Calculated properties

crystal, symmetry, case, functional, remark, result, experiment
Fe7Mn, Cmmm, -, GGA-PBEsol, -, mean atomic volume 10.8 Å3/atom, -
monoclinic Bi6Ag2AuPd, "P2, #3", -, r²SCAN, -, DOS within ~0.2 eV of EF 0.403 states/eV per atom, -
NaNCO, R3m, -1.2% biaxial strain in the (0001) plane, TASK, -, harmonic mean of the directional hole effective masses 2.732 m_e, -
trigonal TaSi5CGe5, "P3m1, #156", -, vdW-DF3-opt1, doubtful: it includes the strain energy of another functional's geometry, E_form 0.38 eV/atom, -
hexagonal GaPtV, "P63/mmc, #194", -, GGA-PBEsol, not the ground state; doubtful, mean atomic volume 14.1 Å3/atom, -
rhombohedral SnCdBr6, "R-3, #148", -, HSE03, -, calculated band gap Eg 1.76 eV, -
triclinic C14H16N2O6, "P-1, #2", -, SCAN+rVV10, -, calculated band gap Eg 1.86 eV, -
UNiP2, P4/nmm, -, r²SCAN, -, magnetic moment per atom 0.35 μB per atom, -
monoclinic FeRuP4, "P2/m, #10", -, LDA, doubtful: it includes the strain energy of another functional's geometry, E_form -0.70 eV/atom, -
monoclinic InAuGeSe2S2, "C2, #5", "ε_[100] = +1.6%, uniaxial", GGA-PBEsol, -, strain energy per atom 1.496 meV per atom; uniaxial stress (tension positive) 1.302 GPa, -
rhombohedral LaPbPSe, "R3m, #160", -, r²SCAN, -, electron effective mass 0.61 m_e, -
orthorhombic Ag3Co5, "Pmm2, #25", keeping the Co5Pd3 lattice, GGA-PBEsol, -, average nearest-neighbor distance ⟨dNN⟩ 2.459 Å; avg. NN distance at the Ag site (12 neighbors) 2.607 Å, -
rhombohedral CdBa2B2O6, "R-3m, #166", -, vdW-DF-cx, -, lowest ω_opt(Γ) (< 0 if imaginary) 55.08 cm-1, -
Cd2Hg3S2Te3, Imm2, at 3 GPa, LDA, -, DOS within ~0.2 eV of EF 0.364 states/eV per atom, -
rhombohedral LaRbSe2, "R-3m, #166", -, HSE, -, ρ_calc 4.639 g cm⁻³; average nearest-neighbor distance ⟨dNN⟩ 3.150 Å; lattice parameter a 4.455 Å; unit-cell parameter c 23.88 Å; avg. NN distance at the Se site (3 neighbors) 3.033 Å, "a = 4.431, c = 23.71 Å (153 K, diffraction)"
orthorhombic SnMgPb2S4, "Pmm2, #25", keeping the Pb2CdSnS4 lattice, r²SCAN, -, average nearest-neighbor distance ⟨dNN⟩ 2.803 Å; avg. NN distance at the Mg site (6 neighbors) 2.782 Å, -
orthorhombic TiSSe, "I212121, #24", "ε_[010] = +2%, uniaxial", HSE, -, calculated band gap Eg 1.72 eV, -
cubic CmPt2, "Fd-3m, #227", "ε_[111] = -0.5%, uniaxial", rVV10, -, DOS within ~0.2 eV of EF 0.482 states/eV per atom; spin polarization P close to the Fermi level -1.21 %; largest single-site spin moment (m_max) 6.707 μB, -
triclinic CoCuCl3I, "P1, #1", -, SevenNet-l3i5 (machine-learned potential), -, mean atomic volume 30.4 Å3/atom, -
LaPt5As, P4/mmm, -, PET-OMat-S (machine-learned potential), -, GH 35.36 GPa; Hill Young's modulus EH 98.39 GPa; single-crystal elastic constant C11 195.2 GPa; single-crystal elastic constant C12 139.6 GPa; single-crystal elastic constant C13 124.6 GPa; single-crystal elastic constant C33 193.1 GPa, -
ZnMn2TiO6, R3, +1.5% biaxial strain in the (0001) plane, r²SCAN, -, mean atomic volume 10.3 Å3/atom, -
Al6Si5, R-3c, at 5 GPa, r²SCAN, -, mean atomic volume 18.2 Å3/atom, -
orthorhombic BiNa2Cs, "Pmmn, #59", -, GGA-PBEsol, without LO-TO splitting, highest Γ-point phonon frequency 180 cm-1, -
monoclinic ordered KTa0.5Nb0.5O3, "Cm, #8", -, GGA-PBEsol, -, mean atomic volume 12.7 Å3/atom, -
monoclinic ordered Sn0.5Ge0.5S0.5Te0.5, "Pm, #6", +3% axial strain along [010] at fixed cross-section, TPSS, -, harmonic mean of the directional hole effective masses 0.275 m_e, -
orthorhombic InRuMg, "Amm2, #38", "biaxial ε∥ = -3.6%, (001) plane", r2SCAN+D3(BJ), -, strain energy per atom 35.55 meV per atom; mean biaxial stress (tension positive) -9.918 GPa, -
rock salt tin monotelluride, -, -, HSE, doubtful: it includes the strain energy of another functional's geometry, total-energy difference E − E_I4/mmm -57.18 meV per atom, -
tetragonal Ga3FeMn2, "P4/mmm, #123", -, MS-PBEl, doubtful: it includes the strain energy of another functional's geometry, E_form -0.21 eV/atom, -
Pd3Fe7, C2/m, spins ferromagnetic, HSE, -, magnetic moment per atom 2.30 μB per atom, -
trigonal SnAgSb, "P3m1, #156", "biaxial ε∥ = -0.5%, (0001) plane", vdW-DF-C09, doubtful: it relaxed to a cell whose proportions differ from the given one's by over 8%, mean atomic volume 24.9 Å3/atom, -
monoclinic LiH3NI, "P21, #4", -, rev-vdW-DF2, -, E_form -0.77 eV/atom, -
monoclinic Sn2NiCo, "P21/m, #11", -, r2SCAN+rVV10, -, DOS within ~0.2 eV of EF 0.588 states/eV per atom, -